Simulation summary

formula; symmetry; case; experimental value; theory; theoretical band-gap energy [eV]
monoclinic InGaSe2; Cm; two-dimensional crystal, 1L; -; DFT-LDA; 1.61
beta-NaFeO2-type LiInSe2; -; (0 1 0) surface, thickness t = 12.8 Å; bulk LiInSe2 (Pna21): band gap = 2.86 eV; PBE0@PBE; 3.34
rhombohedral ScGaIn2O6; R3; -; -; GGA-PBE; 2.53
wurtzite GaN; -; (10-10) surface, thickness t = 5.6 Å; bulk GaN (wurtzite, P63mc): band gap = 3.4 eV (at Γ); HSE06@PBE; 2.95
rutile ZnF2; P42/mnm; (110) surface, 10.2 Å film; bulk ZnF2 (P42/mnm): band gap = 7.0 eV; PBE0@PBE; 6.41
rhombohedral LiNbO3; R3c; -; band gap = 4.2 eV (trigonal, single crystal); GLLB-SC; 6.02
zinc-blende AlP; F-43m; -; band gap = 2.45 eV (zincblende, 298 K, indirect); GGA-PBEsol; 1.45
monoclinic GeSi2N4; P21/m; (0 1 0) surface, thickness t = 5.9 Å; -; rev-vdW-DF2; 1.63
monoclinic WMoS4; Pm; two-dimensional crystal, 2-layer stack; WMoS4 (alloy, P63/mmc): band gap = 2.2 eV (1 layer, 300 K, scanning tunnelling spectroscopy); HSE06@PBE; 1.78
PbFCl-type BaHCl; -; -; -; PBE0@PBE; 5.35
SrCaPt2Cd; Imm2; (010) surface, 5.8 Å film; -; GGA-PBEsol; 0.00
tetragonal PbSrNb2O6; I-42m; -; -; r²SCAN; 0.00
tetragonal PbSnO2; P4mm; two-dimensional crystal, 1L; -; PBE0@PBE; 4.13
AuGa; -; slab model of the (001) surface, with a thickness of about 13 Å; -; revPBE; 0.00
rhombohedral Tl3AsSe3; R3m; -; band gap = 1.3 eV; PBE0; 1.85
B4 ZnO; -; -; band gap = 3.4 eV (298 K); HSE; 2.41